First-principles data

Calculations on FeSbO4 (I4_1md, No. 109) (ε_biax = +2.4% in the (001) plane) with MVS yield a magnetic moment per atom of 0.0 μB/atom. With HSE06, we obtain for CuAlSTe (Ama2, No. 40) a computed bandgap of 0.7 eV. Calculations on Cs2AgSbF6 (Fm-3m, No. 225) (same cell size and shape as Cs2KSbF6) with r2SCAN yield a median energy of optical transitions of 9.227 eV. Calculations on Hf5FeZn4 (P4/mmm) with LDA (remark: without LO-TO splitting) yield a highest-frequency Γ mode without LO–TO splitting of 198 1/cm. Calculations on Hg3Zn5S7Se (P3m1, No. 156) with GLLB-SC yield a harmonic average of the effective mass of holes over crystal directions of 0.449 mₑ. With LDA, we obtain for TiTaNiAl5 (P2, No. 3) a density of states N(E) averaged over approximately EF ± 0.2 eV of 0.669 states/eV per atom. Calculations on In4Te2SeS (R3m, No. 160) with r2SCAN+D4 yield a computed bandgap of 0.6 eV. Calculations on CoTeCl (P2_1/m, No. 11) with r2SCAN+rVV10 yield a GH of 20.04 GPa, an aggregate Young's modulus Y (VRH) of 50.52 GPa and a Voigt-Reuss-Hill Poisson ratio ν_VRH of 0.260. With PBEsol, we obtain for Ag5PdAl9 (R3) (+1.2% biaxial strain in the (10-10) plane) a density of states N(E) averaged over approximately EF ± 0.4 eV of 0.288 states/eV per atom, an E_strain of 2.492 meV atom⁻¹ and a mean in-plane stress σ∥ (positive = tensile) of 1.870 GPa. Calculations on CuIn2SbSe2 (I-4m2, No. 119) with r2SCAN yield an incompressibility of 53 GPa. Calculations on NbTa3B4 (Pmm2) with PBEsol yield an average volume per atom of 11 Å3/atom. With GFN1-xTB (tight binding), we obtain for wurtzite GaP (P63mc) (at 2 GPa) an average volume per atom of 22 Å3/atom. In experiments on GaP (F-43m) at ambient pressure, the volume is 20.24 Å³/atom (diffraction). With HISS, we obtain for C13H10N4O5 (C2) (+3% biaxial strain in the (010) plane, other dimensions held) (remark: doubtful) a harmonic average of the effective mass of holes over crystal directions of 6.435 mₑ. Calculations on CaFe2B2 (I4/mmm, No. 139) (external pressure of 2 GPa) with SCAN yield a magnetic moment per atom of 0.4 μB/atom. With PBEsol, we obtain for MnRh2Cd4 (P4/mmm) a density of states N(E) averaged over approximately EF ± 0.4 eV of 0.550 states/eV per atom, a GH of 31.01 GPa, an aggregate Young's modulus Y (VRH) of 85.21 GPa, a stiffness matrix element C11 of 167.6 GPa, a stiffness matrix element C12 of 61.21 GPa and a stiffness matrix element C13 of 106.7 GPa. Calculations on Na2AgAuTe2 (Amm2, No. 38) with r2SCAN yield an average volume per atom of 27 Å3/atom. With PBEsol, we obtain for CsCd4Bi3 (P4/mmm, No. 123) an average volume per atom of 32 Å3/atom. Calculations on double perovskite Ba2MnWO6 with SevenNet-l3i5 (machine-learned potential) (remark: not the ground state) yield a GH of 56.73 GPa, an aggregate Young's modulus Y (VRH) of 147.4 GPa, a stiffness matrix element C11 of 186.4 GPa, a stiffness matrix element C12 of 90.76 GPa, a stiffness matrix element C44 of 63.59 GPa and a Voigt-Reuss-Hill Poisson ratio ν_VRH of 0.300. With r2SCAN, we obtain for CeNi2Al3 (P6/mmm, No. 191) an E_form of -0.6 eV atom⁻¹. Calculations on C16H16N2Te4 (P-1, No. 2) with HISS yield a computed lowest direct bandgap of 1.314 eV. With LDA, we obtain for Bi2O2Se (I4/mmm, No. 139) (shear strain of +1.5% between the [001] and [100] directions) (remark: doubtful) a harmonic average of the effective mass of holes over crystal directions of 0.475 mₑ. In experiments on unstrained Bi2O2Se (I4/mmm), the hole mass is 2.41 m_e (single crystal, longitudinal, ARPES). Calculations on NbMoSn2S8 (C2/m, No. 12) with BEEF-vdW yield a density of states N(E) averaged over approximately EF ± 0.4 eV of 0.461 states/eV per atom. With LDA, we obtain for Li2CdSiS2Se2 (Pm, No. 6) (remark: doubtful: it includes the strain energy of another functional's geometry) an E_form of -0.9 eV atom⁻¹. With PBEsol, we obtain for 8H-SiC (shear strain of +5.4% between the [11-20] and [1-100] directions) a median energy of optical transitions of 7.144 eV, an E_strain of 17.73 meV atom⁻¹ and a shear stress of 10.09 GPa. Calculations on Ta3CoAu2Zn6 (Cmmm, No. 65) with PET-OMat-S (machine-learned potential) (remark: not the ground state) yield an average volume per atom of 16 Å3/atom. Calculations on SnS (Imm2) (+2% uniaxial strain along [001]) with optB88-vdW yield an average volume per atom of 26 Å3/atom. In the lab, unstrained SnS (Pnma) shows a volume of 24.31 Å³/atom (diffraction). With PET-MAD-S 1.6 (machine-learned potential), we obtain for Al2Cu (P-3m1) an average volume per atom of 14 Å3/atom. Experimentally, Al2Cu (I4/mcm) has a volume of 14.96 Å³/atom (diffraction). With PBEsol, we obtain for Ni3Pt4Cu (P4/mmm, No. 123) (uniaxial strain ε = +3% along [001]) an average transverse strain of -1.006 %. With PBEsol, we obtain for HfRuRhIn (P-43m, No. 215) a computed bandgap of 0.0 eV. With M06-HF, we obtain for Al4CO4 (Cmc2_1, No. 36) (ε_biax = +1% in the (001) plane) a computed bandgap of 10.2 eV. Calculations on AsBi (C2/m, No. 12) with PBEsol yield a ⟨dNN⟩ (Bi site, 3-fold coordination) of 2.904 Å. With HSE06, we obtain for CoTi2S4 (C2/m) a computed bandgap of 0.0 eV.